crystal	space group	case	method	remark	result	measured
KTlSe3	Cmc21, No. 36	-	r2SCAN meta-GGA	the crystal is unstable	energy cost of selenium loss to the elemental solid -0.08 eV per Se atom	-
pilsenite (Bi4Te3)	R-3m, No. 166	-	optB88-vdW	-	calculated density 8.14 g/cc; decomposition energy ΔEd (compound minus competing phases) -9 meV atom⁻¹	density = 8.45 g/cm³ (pilsenite)
MgSiAsP	I212121, No. 24	-	diffusion Monte Carlo on cohesion (with LDA's fixed nodes)	-	DMC atomization energy per atom 3.61 eV atom⁻¹	-
anti-Ruddlesden-Popper Ca4Sb2O	I4/mmm, No. 139	-	DD-RSH-CAM with spin-orbit coupling	-	computed VBM–CBM gap 1.54 eV	-
SrMg2H6	P4/mmm, No. 123	-	r2SCAN+rVV10	-	elastic shear modulus 26 GPa; modulus of elasticity 65 GPa	-
HfZrO4	P-1	(1-11) surface	r2SCAN+rVV10	-	surface energy 1.42 J/m2	-
Mn23FeO32	P-1	-	r2SCAN+U	-	highest magnetic moment on any atom 4.03 μB; volume magnetization μ0M 0.35 T; FM stabilisation energy against the most favourable competing order -50 meV per magnetic atom	-
HfTaC2	R-3m, No. 166	-	r2SCAN with the coupling to phonons	-	γ (r2SCAN) 3.95 mJ/(mol K²)	-
PON9	P21/c	-	HSE06+D3	-	mean atomic volume 14.3 Å³ per atom	volume = 14.06 Å³/atom (140 K, diffraction)
Pt2Si3	P63/mmc, No. 194	(10-10) face	GGA-PBEsol	-	workfunction 4.84 eV	-
Sc4Pt7Ga6	Im-3m, No. 229	(211) face	r2SCAN meta-GGA	-	surface energy 1.67 J/m2	-
chromium(II) orthosilicate (Cr2SiO4)	Fddd, No. 70	-	r2SCANh	-	computed Eg^dir 3.58 eV; calculated density 4.27 g/cc; decomposition energy ΔEd (compound minus competing phases) 56 meV atom⁻¹	-
Fe2TaAl	P4/mmm	-	r2SCAN meta-GGA	-	highest magnetic moment on any atom 1.40 μB; volume magnetization μ0M 0.00 T; abs((N_↑ − N_↓)/(N_↑ + N_↓)) at EF 0.00 %; FM stabilisation energy against the most favourable competing order -51 meV per magnetic atom	-
Cd2SbAs2Cl	C2/c, No. 15	-	r2SCAN+rVV10	-	calculated density 5.37 g/cc; decomposition energy ΔEd (compound minus competing phases) 22 meV atom⁻¹; cohesive energy (E_coh) 2.57 eV atom⁻¹	-
Ca4Mo3O10	I4/mmm, No. 139	-	r2SCAN meta-GGA	-	heat of formation -2.60 eV atom⁻¹	-
Nd2Al3Si	Pmm2, No. 25	-	r2SCAN meta-GGA	-	heat of formation -0.63 eV atom⁻¹	-